Simulation summary

HSE predicts that Sb_Cu in delafossite CuAlO2 (R-3m) (1 of 13 replaced) has a unit cell dimension a of 2.856 angstrom, a lattice constant c of 17.19 angstrom, an average distance from the dopant site to its 2 nearest neighbors of 2.125 angstrom and a per-atom volume change ΔV/V_0 of 1.643 %.

r²SCAN gives ScPd2Pb (Fm-3m) a unit cell dimension a of 6.647 angstrom. Experimentally, it has a = 6.63 Å (powder X-ray diffraction).